First-principles data

At the CHGNet 0.3.0 (machine-learned potential) level, Ruddlesden-Popper Sr2TiO4 (I4/mmm) shows a volume of 14.0 Å³/atom. When it is measured, the volume is 13.58 Å³/atom (diffraction). According to PBEsol, GaInSb2 (F-43m) has a volume of 31.4 Å³/atom. According to PBE, MnMg2In (Fm-3m) has a volume of 20.1 Å³/atom. According to r2SCAN, Zr5Hf3N8 (P-6m2) (P-6m2 ordering, 12% unlike pairs) has a volume of 11.9 Å³/atom. At the r2SCAN level, SrNa2GeS4 (I-42m) (under uniaxial strain of +3% in the [001] direction) shows a volume of 24.3 Å³/atom. Measurements on unstrained SrNa2GeS4 (R3c) find a volume of 23.15 Å³/atom (296 K, diffraction). According to MACE-MPA-0 (machine-learned potential), scheelite strontium tungstate has a volume of 15.4 Å³/atom. According to EAM (force field), Cu4Ni (C2/m) (+3% (001) biaxial strain) has a volume of 12.0 Å³/atom. According to PBE, Mo2W3 (Fmmm) has a volume of 16.0 Å³/atom.